We ran DFT-r2SCAN on ordered Hf0.5Ti0.5NbN2 (P2/m) and found that its V/N is 10.7 Å³ per atom.

When AlGaP2O8 (C2) (1 + 1 superlattice) is calculated with DFT-PBE, the V/N is 14.0 Å³ per atom.

We ran PET-OMAD-S (machine-learned potential) on Cu4TiS4 (I-42m) and found that its V/N is 16.7 Å³ per atom.

When Li2Al3Ag3 (Pmmn) (superlattice with 2/2 periodicity) is calculated with PET-MAD-S 1.6 (machine-learned potential), the V/N is 16.0 Å³ per atom.

We ran DFT-PBE on ZnMnSe2 (P3m1) and found that its V/N is 24.8 Å³ per atom.

We ran rev-vdW-DF2 on Mn2S2TeSe (Pm) (1 + 1 superlattice) and found that its V/N is 19.9 Å³ per atom.

We ran DFT-PBE on ordered Hf0.25Zr0.25Ti0.5Si0.5Ge0.5 (Pm) (superlattice with 1/1 periodicity) and found that its V/N is 16.8 Å³ per atom.

We ran SevenNet-0 (machine-learned potential) on rutile (titania) and found that its V/N is 10.7 Å³ per atom. In experiments on TiO2 (P42/mnm), the volume is 10.39 Å³/atom (300 K, diffraction).

When ZrBr2Cl2 (P-1) (superlattice with 1/1 periodicity) is calculated with PBE+D3(BJ), the V/N is 30.3 Å³ per atom.

When ordered Zr2CSe0.5S0.5 (P-3m1) (superlattice with 2/2 periodicity) is calculated with MACE-MPA-0 (machine-learned potential), the V/N is 16.1 Å³ per atom.

When ZrTaN2 (C2/m) is calculated with DFT-r2SCAN, the V/N is 11.3 Å³ per atom.

When ordered Hg0.5Zn0.5Se (R3m) is calculated with PBEsol+D3, the V/N is 25.5 Å³ per atom.

We ran DFT-PBE on CoNiAsP (P-3m1) (superlattice with 4/4 periodicity) and found that its V/N is 13.2 Å³ per atom.

We ran DFT-PBEsol on AuCu3-type ThSn3 and found that its V/N is 25.7 Å³ per atom. Experimentally, it has a volume of 26.31 Å³/atom (diffraction).

We ran PET-MAD-S 1.6 (machine-learned potential) on tetragonal WSi2 (I4/mmm) and found that its V/N is 13.3 Å³ per atom. When it is measured, the volume is 13.48 Å³/atom (diffraction).

We ran PET-OMAD-S (machine-learned potential) on cesium thallium trichloride (CsTlCl3) (Fm-3m) and found that its V/N is 33.6 Å³ per atom.

We ran PBE+D3(BJ) on NbMoSe4 (Cm) and found that its V/N is 20.1 Å³ per atom.

We ran r²SCAN+rVV10 on ordered W0.5Mo0.5SeS (P-6m2) (superlattice with 2/2 periodicity) and found that its V/N is 19.3 Å³ per atom.

When ordered Ba0.5Sr0.5TiO3 (Pmma) (superlattice with 2/2 periodicity) is calculated with DFT-r2SCAN, the V/N is 12.3 Å³ per atom.

We ran DFT-PBEsol on Cu2OSe (C2) and found that its V/N is 14.7 Å³ per atom.

When FeTeS (Pmn21) is calculated with DFT-PBEsol, the V/N is 16.7 Å³ per atom.

When PdPtGeSi (Pm) (2 + 2 superlattice) is calculated with PET-MAD-S 1.6 (machine-learned potential), the V/N is 15.7 Å³ per atom.

We ran PET-OMAD-S+D3(BJ) (machine-learned potential) on wurtzite mercuric telluride and found that its V/N is 33.3 Å³ per atom. Experimentally, HgTe (F-43m) has a volume of 33.85 Å³/atom (diffraction).

When Hf3Zr3C2N2 (R32) (1 + 1 superlattice) is calculated with MACE-MPA-0 (machine-learned potential), the V/N is 14.7 Å³ per atom.